First-principles data

HSE06 hybrid DFT predicts that Y2OSeF2 in R-3m has an average volume per atom of 16 Å³/atom.
r2SCAN meta-GGA predicts that AlMg2NbO6 in Fm-3m, cubic has an average volume per atom of 11 Å³/atom.
r2SCAN meta-GGA gives GeNa2PbSe4 in Cm, monoclinic (ε_biax = +2.25% in the (010) plane) an average volume per atom of 26 Å³/atom.
PET-OMat-S (machine-learned potential) gives LaZn in R-3m, rhombohedral an average volume per atom of 27 Å³/atom. When LaZn (Pm-3m) is measured, the volume is 26.37 Å³/atom (diffraction).
SevenNet-l3i5 (machine-learned potential) gives Mg4Se5Zn in I-4m2, tetragonal an average volume per atom of 26 Å³/atom.
r²SCAN+D3(BJ) gives Pt6TaV in Cmmm, orthorhombic (ε_biax = +0.8% in the (001) plane) an average volume per atom of 15 Å³/atom.
r2SCAN meta-GGA predicts that Ba2BiNbO6 in C2/m, monoclinic has an average volume per atom of 16 Å³/atom.
r2SCAN meta-GGA gives HgW8 in I4/mmm, tetragonal (+3.6% strain applied along the [001] axis) an average volume per atom of 17 Å³/atom.